{"compound": "tolbachite (copper(II) chloride)", "space_group": "C2/m, no. 12", "method": "r2SCAN+D4", "theoretical E_g^dir [eV]": 1.23}
{"compound": "cubic Tl₃VS₄ (thallium vanadium sulfide)", "space_group": "I-43m, no. 217", "system": "on the r2SCAN+rVV10 structure", "method": "G0W0@r2SCAN, plus r2SCAN's shift by spin-orbit coupling", "theoretical E_g^dir [eV]": 2.88, "experimental value": "band gap 1.76 eV (cubic, photoconductivity)"}
{"compound": "ZrI3", "space_group": "Pmmn", "method": "r2SCAN+D3", "theoretical E_g^dir [eV]": 0.45}
{"compound": "bertrandite Be₄Si₂O₇(OH)₂", "method": "r2SCAN+rVV10", "G_iso [GPa]": 79.9, "Young's modulus of a randomly oriented polycrystal [GPa]": 177, "Poisson's ratio of a randomly oriented polycrystal": 0.107, "stiffness matrix element C11 [GPa]": 220, "stiffness matrix element C12 [GPa]": 5.3, "stiffness matrix element C13 [GPa]": 24.3}
{"compound": "rhombohedral VCl₃ (vanadium(III) chloride)", "space_group": "R-3, no. 148", "method": "r2SCAN+D3", "length of lattice vector a [Å]": 6.074, "unit-cell parameter c [Å]": 17.336, "experimental value": "a = 6.045, c = 17.45 Å (hexagonal, 298 K)"}
{"compound": "Sm2Mn3Sb4S12", "space_group": "C2/m", "system": "on the r2SCAN structure", "method": "CAM-B3LYP", "remark": "4f levels left out", "theoretical E_g^dir [eV]": 4.55, "experimental value": "optical gap 1.5 eV"}
{"compound": "BaCu2GeS4", "space_group": "P3121", "method": "HSEsol", "V/N [Å^3/atom]": 21.1, "experimental value": "BaCu2GeS4 (P31): volume 21.65 Å³/atom (diffraction)"}
{"compound": "helvite (Be₃Mn₄Si₃O₁₂S)", "method": "MS2", "G_iso [GPa]": 44.8, "Young's modulus of a randomly oriented polycrystal [GPa]": 120, "Poisson's ratio of a randomly oriented polycrystal": 0.336, "stiffness matrix element C11 [GPa]": 169, "stiffness matrix element C12 [GPa]": 98.7, "stiffness matrix element C13 [GPa]": 98.7}
{"compound": "DyNiSb", "space_group": "F-43m", "method": "PBE0", "remark": "4f levels left out", "theoretical band gap E_g [eV]": 1.04, "experimental value": "band gap 0.13 eV (quoted experiment)"}
{"compound": "wolframite-type iron tungstate", "method": "BLYP", "remark": "in its own antiferromagnetic order", "magnetization M [μ_B/atom]": 0.00}
{"compound": "h-terbium indate", "method": "r2SCAN+rVV10", "V/N [Å^3/atom]": 14.0, "experimental value": "volume 14.14 Å³/atom (273 K, diffraction)"}
{"compound": "rock-salt ZrC", "space_group": "Fm-3m", "method": "SCAN", "length of lattice vector a [Å]": 4.709, "experimental value": "a = 4.69 Å (face-centred cubic)"}
{"compound": "isoferroplatinum (FePt₃)", "method": "r2SCAN meta-GGA", "spin magnetic moment μ_S on the iron atom [Bohr magnetons]": 3.62, "experimental value": "ordered moment 3.3 μB (Cu3Au type, for Fe, 0 K, saturation moment)"}
{"compound": "BiCdO2Cl", "space_group": "P21/m", "method": "r2SCAN+D3", "V/N [Å^3/atom]": 18.6, "experimental value": "volume 18.65 Å³/atom (293 K, diffraction)"}
{"compound": "RbPb2Br5", "space_group": "I4/mcm", "method": "BLYP", "length of lattice vector a [Å]": 8.867, "unit-cell parameter c [Å]": 16.006, "experimental value": "a = 8.43, c = 14.5 Å (K3_4)"}
{"compound": "monoclinic Ba₂CuTeO₆", "space_group": "C2/m, no. 12", "method": "r2SCAN meta-GGA", "E_f [eV per atom]": -2.02}
{"compound": "2-manganese tetraphosphide", "space_group": "P-1, no. 2", "method": "vdW-DF-cx", "theoretical E_g^dir [eV]": 0.63, "experimental value": "MnP4 (monoclinic 8-layer (8L), C2/c): band gap 0.28 eV (single crystal, thermal gap, twice the resistivity activation energy, resistivity vs temperature)"}
{"compound": "bismoclite (bismuth oxychloride)", "method": "HSE06+D3", "remark": "without LO-TO splitting", "highest-frequency Γ mode without LO–TO splitting [cm⁻¹]": 501}
{"compound": "cubic scandium oxide", "method": "PBE0", "remark": "of the electrons alone, at long wavelengths", "index of refraction": 1.98, "linear birefringence": 0.000, "experimental value": "refractive index 1.88 (at 550 nm)"}
{"compound": "CoSb2O6", "space_group": "P42/mnm", "method": "PBE+U", "V/N [Å^3/atom]": 11.8, "experimental value": "volume 11.14 Å³/atom (diffraction)"}
{"compound": "trigonal europium cadmium phosphide EuCd₂P₂", "space_group": "P-3m1, no. 164", "method": "B3LYP", "spin magnetic moment μ_S on the europium atom [Bohr magnetons]": 6.91}
{"compound": "monoclinic KBaB₅O₉", "space_group": "P2₁/c, no. 14", "system": "on the r2SCAN structure", "method": "DD-r2SCANH with spin-orbit coupling", "theoretical band gap E_g [eV]": 9.08}
{"compound": "nickelphosphide (trinickel phosphide)", "method": "DFT (PBE)", "magnetization M [μ_B/atom]": 0.00}
{"compound": "SrGa2O4", "space_group": "P21/c", "method": "RPBE", "high-frequency dielectric constant": 3.35}
{"compound": "skutterudite cobalt triarsenide", "method": "r2SCAN-L", "length of lattice vector a [Å]": 8.256, "experimental value": "a = 8.208 Å (skutterudite, 298 K)"}
{"compound": "triclinic CuWO4", "space_group": "P-1", "system": "on the r2SCAN structure", "method": "HSE06 hybrid DFT", "theoretical E_g^dir [eV]": 3.59}
{"compound": "rock-salt europium telluride", "space_group": "Fm-3m, no. 225", "method": "r2SCANh", "stiffness matrix element C33 [GPa]": 90.9, "stiffness matrix element C44 [GPa]": 17.2, "stiffness matrix element C66 [GPa]": 17.2, "experimental value": "C44 16.3 GPa (single crystal, 77.6 K, ultrasonic velocities)"}
{"compound": "α-Li2IrO3", "space_group": "C2/m", "method": "rev-vdW-DF2", "magnetization M [μ_B/atom]": 0.16}
{"compound": "tetragonal Bi₂O₂Se (bismuth oxyselenide)", "space_group": "I4/mmm, no. 139", "method": "HSE06+D3", "length of lattice vector a [Å]": 3.832, "unit-cell parameter c [Å]": 11.981, "experimental value": "a = 3.89 Å (body-centred tetragonal layered, X-ray diffraction)"}
{"compound": "Tl2SeO4", "space_group": "Pnma", "method": "RPBE", "remark": "it relaxed far from the starting structure", "V/N [Å^3/atom]": 28.3, "experimental value": "volume 18.84 Å³/atom (291 K, diffraction)"}
{"compound": "phase II cesium nitrate", "method": "BEEF-vdW, with its ensemble's spread", "E_f [eV per atom]": -1.02, "experimental value": "formation enthalpy -118.11 kcal/mol (298 K)"}
{"compound": "B1 calcium selenide", "method": "vdW-DF-cx", "bulk elastic modulus [GPa]": 52, "experimental value": "bulk modulus 52 GPa (298 K, isothermal)"}